Computed values

Formula; Symmetry; System; experiment; Functional; Remark; Result
orthorhombic Ti8CN3; No. 21; (001) biaxial strain, ε = +1%; -; GFN1-xTB (tight binding); -; cell volume per atom 12 A^3/atom
monoclinic Pb3Ti2SnO9; No. 6; -; -; rSCAN; doubtful; directionally averaged hole effective mass (harmonic mean) 0.616 m0
orthorhombic HfTi2VO8; No. 65; -; -; PET-OMat-S (machine-learned potential); -; cell volume per atom 11 A^3/atom
AgMnPO4; P-1; -; -; PBE+U; -; magnetization M 0.0 μB/atom
tetragonal ReMoO6; No. 129; (001) biaxial strain, ε = -1.5%; -; r2SCAN; doubtful; energy relative to the unstrained structure 9.560 meV atom⁻¹
chalcopyrite magnesium silicon nitride; -; +2% [110] uniaxial strain; unstrained MgSiN2 (wurtzite-derived orthorhombic, Pna21): highest zone-centre phonon 1026 cm⁻¹ (powder, Raman); PET-OMAD-S+D3(BJ) (machine-learned potential); without LO-TO splitting; highest phonon wavenumber at q = 0 (without LO–TO splitting) 871 cm-1
rhombohedral MoSeTe; No. 160; (0001) biaxial strain, ε = -2.4%; -; HSE06@PBE; -; calculated Eg 1.1 eV
trigonal Hf3NbFe8; No. 156; -; -; WC; -; magnetization M 0.9 μB/atom
rhombohedral Li4Au2PbSn; No. 160; -; -; r2SCAN; -; electronic DOS in a window of about ±0.2 eV centered on the Fermi energy 0.238 states/eV per atom
cubic strontium titanium oxide; -; uniaxial [110] strain of +2%, laterally clamped; -; PW91; -; "directionally averaged hole effective mass (harmonic mean) 1.206 m0; energy relative to the unstrained structure 4.350 meV atom⁻¹; σ (uniaxial, tension positive) 5.986 GPa"
trigonal GaB5N4P2; No. 156; -; -; r2SCAN+rVV10; -; electronic DOS in a window of about ±0.4 eV centered on the Fermi energy 0.054 states/eV per atom
wurtzite gallium(III) arsenide; No. 186; -; GaAs (F-43m): volume 22.59 Å³/atom (diffraction); GFN1-xTB (tight binding); -; cell volume per atom 24 A^3/atom